Simulation summary

r2SCAN run on Y2IrRh (Fm-3m), Ag-on-Ir substitution, 1/8 substitution finished: a = 6.855 angstrom, average of the 8 shortest interatomic distances from the doping site = 3.034 angstrom, volumetric strain based on volume per atom = 1.059 %
r2SCAN run on Rb2NbCl6 (Fm-3m), O substituting for Cl, 1 in 24 finished: a = 10.06 angstrom, d_avg (doped site to nearest atom) = 1.718 angstrom, volumetric strain based on volume per atom = -0.403 %
r2SCAN run on Pt7SnSb2 (I4/mmm) finished: a = 3.979 angstrom, unit-cell edge length c = 22.87 angstrom, D_calc = 15.85 g/cc, average nearest-neighbour interatomic distance = 2.717 angstrom, shortest nearest-neighbor distance = 2.683 angstrom
r2SCAN run on TiIrAu (C2/m), Ni-on-Ir substitution, 1/12 substitution finished: a = 9.551 angstrom, unit-cell parameter b = 2.978 angstrom, unit-cell edge length c = 7.153 angstrom, average of the 12 shortest interatomic distances from the doping site = 2.765 angstrom, volumetric strain based on volume per atom = -0.503 %
r2SCAN run on Ti2PBi (P63/mmc), C-on-P substitution, 1/8 substitution finished: a = 3.633 angstrom, unit-cell edge length c = 12.94 angstrom, average of the 6 shortest interatomic distances from the doping site = 2.187 angstrom, volumetric strain based on volume per atom = -1.676 %
r2SCAN run on A15 Mo3Al (Pm-3n), Zr-on-Al substitution, 1/8 substitution finished: a = 4.979 angstrom, average of the 12 shortest interatomic distances from the doping site = 2.840 angstrom, volumetric strain based on volume per atom = 1.801 %
r2SCAN run on antiperovskite copper palladium nitride finished: a = 3.844 angstrom
PBEsol run on Nb6SnS8 (P-3), Cl substituting for S (4-fold site), 1 in 24 finished: a = 9.487 angstrom, unit-cell edge length c = 3.349 angstrom, average of the 4 shortest interatomic distances from the doping site = 2.555 angstrom, volumetric strain based on volume per atom = 0.273 %
r2SCAN run on 4H-carborundum, Ag-on-Si substitution (site 1 of 2), 6.25% Ag-doped finished: a = 3.096 angstrom, unit-cell edge length c = 10.21 angstrom, average of the 4 shortest interatomic distances from the doping site = 2.136 angstrom, volumetric strain based on volume per atom = 2.572 %
r2SCAN run on Mg5S4Se (I4/mmm) finished: a = 3.722 angstrom, unit-cell edge length c = 26.28 angstrom
PBEsol run on LuAgSn, (10-10) thin film, thickness ≈ 8 Å finished: a = 4.624 angstrom, unit-cell parameter b = 7.148 angstrom, average nearest-neighbour interatomic distance = 2.852 angstrom, out-of-plane distance between the outermost atoms = 6.776 angstrom
r2SCAN run on Cu3Au-type VIr3 finished: a = 3.816 angstrom, D_calc = 18.75 g/cc, average nearest-neighbour interatomic distance = 2.698 angstrom, average distance from V to its 12 nearest neighbors = 2.698 angstrom [experiment: a = 3.81 Å (diffraction)]
PBEsol run on CaCrMnP2 (I-4m2), Sr-on-Ca substitution, 1/5 substitution finished: a = 3.836 angstrom, unit-cell edge length c = 10.26 angstrom, average of the 16 shortest interatomic distances from the doping site = 3.124 angstrom, volumetric strain based on volume per atom = 2.440 %
r2SCAN run on Sr2PdAg (Fm-3m) finished: a = 7.591 angstrom, D_calc = 5.915 g/cc, average nearest-neighbour interatomic distance = 3.287 angstrom, shortest nearest-neighbor distance = 3.287 angstrom
r2SCAN run on Cu3PSe4 (Pmn21), Pb substituting for P, 1 in 4 finished: a = 7.743 angstrom, unit-cell parameter b = 6.745 angstrom, unit-cell edge length c = 6.451 angstrom, average of the 4 shortest interatomic distances from the doping site = 2.652 angstrom, volumetric strain based on volume per atom = 3.240 %
r2SCAN run on Cu2CdSnSeTe3 (Cm), P substituting for Te (site 2 of 2), 16.7% P finished: a = 8.517 angstrom, unit-cell parameter b = 8.605 angstrom, unit-cell edge length c = 7.327 angstrom, average of the 4 shortest interatomic distances from the doping site = 2.376 angstrom, volumetric strain based on volume per atom = -4.538 %